First-principles data

La₂Pd₂Ga₄SiGe in #31, superlattice, 2/2 stacking
functional: PBEsol
heat of formation: -0.76 eV per atom

Ta-W-Mn compound Ta₂WMn in #123
functional: r2SCAN
N(E) within ~0.4 eV of E_F: 0.533 states/eV per atom

Y₂InGaC₂O₂ in #156, superlattice, 2/2 stacking
functional: LDA
remark: doubtful: it includes the strain energy of another functional's geometry
heat of formation: -1.39 eV per atom

AuSF in C2/m
functional: r2SCAN+D3(BJ)
N(E) within ~0.4 eV of E_F: 0.494 states/eV per atom

MgHfNbC in P2/c, 2 + 2 superlattice
functional: r2SCAN+SOC
average volume per atom: 16.9 Å³/atom

Ni-Ru-Al compound NiRuAl₃ in #67, superlattice, 2/2 stacking
functional: PBEsol
average volume per atom: 13.1 Å³/atom

Hf-Cu compound HfCu₃ in #221
functional: vdW-DF-cx
remark: doubtful: it includes the strain energy of another functional's geometry
heat of formation: 0.13 eV per atom

HfGa2 in P6/mmm
functional: SevenNet-0 (machine-learned potential)
remark: doubtful: it relaxed to a cell whose proportions differ from the given one's by over 8%
heat of formation: -0.31 eV per atom

hafnium tantalum tungsten silicide HfTaW₂Si₂ in #42
functional: r2SCAN
heat of formation: -0.38 eV per atom

ramsdellite-type titanium dioxide
functional: HSE06
a-axis lattice constant: 9.439 Å
lattice parameter b: 2.957 Å
unit cell dimension c: 4.891 Å
crystal density: 3.886 g/cm^3
average nearest-neighbor distance ⟨d_NN⟩: 1.885 Å
average nearest-neighbor distance around Ti (CN = 6): 1.960 Å
experiment: a = 9.459, b = 2.958, c = 4.902 Å (diffraction, on the paper's own axes), density = 3.87 g/cm³ (TiO2-R (ramsdellite))

CsGdSeS in #10, superlattice, 1/1 stacking
functional: r2SCAN
remark: doubtful
CBM effective mass: 0.45 m₀

Mo-Co-Rh-Ga compound MoCoRhGa in #129, superlattice, 1/1 stacking
functional: PBEsol+DMFT
calculated band-gap energy: 0.00 eV

MgGeSbAs in #81, superlattice, 2/2 stacking
functional: SG4
direction-averaged hole mass m_h (harmonic mean): 0.134 m₀

Hf-Zr-Pt-Pd compound Hf₃Zr₃PtPd in #146, superlattice, 1/1 stacking
functional: LDA
N(E) within ~0.4 eV of E_F: 1.113 states/eV per atom

ytterbium palladium platinum antimonide Yb₂PdPtSb₂ in #31, superlattice, 2/2 stacking
functional: PBEsol
bulk elastic modulus: 91 GPa

GdIr3C in Pm-3m
functional: HSE06
calculated band-gap energy: 0.00 eV

Ba2SrMgSe2S2 in P2/m, 2 + 2 superlattice
functional: r2SCAN
heat of formation: -2.08 eV per atom

potassium sodium copper selenide KNaCu₂Se₂ in #164
functional: HSE06
calculated band-gap energy: 1.25 eV

Zr-Au-Ga compound ZrAuGa in #194
functional: mBEEF
N(E) within ~0.4 eV of E_F: 0.619 states/eV per atom

Mn-Fe-Pt-Ni compound MnFePtNi₃ in #47, superlattice, 1/1 stacking
functional: PET-OMat-S (machine-learned potential)
modulus of rigidity (Hill average): 68.12 GPa
polycrystalline Young's modulus (Hill): 180.8 GPa
Poisson's ratio (Hill): 0.327
longitudinal sound speed in the polycrystalline material: 4.947 km/s
polycrystalline shear wave velocity: 2.508 km/s
Debye temperature from elastic constants: 362.4 K

Ir2PtNi in I-4m2
functional: HSE06
N(E) within ~0.4 eV of E_F: 0.764 states/eV per atom

Y-Pd-Pt-Zn compound Y₆PdPtZn₄ in #47, superlattice, 1/1 stacking
functional: PBEsol
average volume per atom: 21.3 Å³/atom

U-Au-Sn compound UAuSn in #194
functional: HSE06
calculated band-gap energy: 0.00 eV
experiment: band gap = 0 eV (CaIn2 type, metallic, no gap)

Cu₂C₂N₂SeS in #156, superlattice, 1/1 stacking
functional: r2SCAN-L
CBM effective mass: 0.53 m₀